Computed values

TaZrTi2Si4 (Pm, No. 6) by MACE-MPA-0 (machine-learned potential) (remark: without LO-TO splitting) → maximum zone-center phonon frequency (no LO-TO splitting) 401 cm⁻¹
PtCo3Si4 (R3, No. 146) by PET-OMat-S (machine-learned potential) (remark: without LO-TO splitting) → maximum zone-center phonon frequency (no LO-TO splitting) 393 cm⁻¹
Heusler FeCo2In, at 9 GPa by PBEsol (remark: without LO-TO splitting) → maximum zone-center phonon frequency (no LO-TO splitting) 266 cm⁻¹
Se (P3121, No. 152), +1% biaxial strain in the (0001) plane by PBE+D3(BJ) (remark: without LO-TO splitting) → maximum zone-center phonon frequency (no LO-TO splitting) 205 cm⁻¹; vs experiment: unstrained Se (trigonal, P3121): highest zone-centre phonon = 233 cm⁻¹ (vibrational spectroscopy)
Zn2NCl (P3m1, No. 156), +1% biaxial strain in the (0001) plane by PBE+D3(BJ) (remark: without LO-TO splitting) → maximum zone-center phonon frequency (no LO-TO splitting) 587 cm⁻¹
ScCu2 (I4/mmm, No. 139), at 15 GPa by PET-OMAD-S (machine-learned potential) (remark: without LO-TO splitting) → maximum zone-center phonon frequency (no LO-TO splitting) 313 cm⁻¹
In2GaSb2As (Imm2, No. 44) by PET-OMAD-S+D3(BJ) (machine-learned potential) (remark: without LO-TO splitting) → maximum zone-center phonon frequency (no LO-TO splitting) 231 cm⁻¹
RuNiCo2 (R3m, No. 160) by MACE-MPA-0 (machine-learned potential) (remark: without LO-TO splitting) → maximum zone-center phonon frequency (no LO-TO splitting) 231 cm⁻¹
ordered Sc0.75In0.25N (Pm-3m, No. 221) by PBE (remark: without LO-TO splitting) → maximum zone-center phonon frequency (no LO-TO splitting) 518 cm⁻¹
Mo3Fe3Al2 (R-3m) by MACE-MPA-0 (machine-learned potential) (remark: without LO-TO splitting) → maximum zone-center phonon frequency (no LO-TO splitting) 303 cm⁻¹
Mn3Fe5 (Cmm2, No. 35) by PET-OMat-S (machine-learned potential) (remark: without LO-TO splitting) → maximum zone-center phonon frequency (no LO-TO splitting) 305 cm⁻¹
RbLi2Sb (Fm-3m, No. 225) by r2SCAN (remark: doubtful; without LO-TO splitting) → maximum zone-center phonon frequency (no LO-TO splitting) 224 cm⁻¹
ScAlGa2N4 (R3m) by PBE (remark: without LO-TO splitting) → maximum zone-center phonon frequency (no LO-TO splitting) 689 cm⁻¹
CsTlCl2 (P-3m1, No. 164), on the lattice of CsTlBr2 by PET-MAD-S 1.6 (machine-learned potential) (remark: without LO-TO splitting) → maximum zone-center phonon frequency (no LO-TO splitting) 124 cm⁻¹
ordered Hg0.5Zn0.5Se (R3m, No. 160) by PET-OMAD-S (machine-learned potential) (remark: without LO-TO splitting) → maximum zone-center phonon frequency (no LO-TO splitting) 208 cm⁻¹
In5ScN6 (P31m, No. 157) by PET-OMat-S (machine-learned potential) (remark: without LO-TO splitting) → maximum zone-center phonon frequency (no LO-TO splitting) 567 cm⁻¹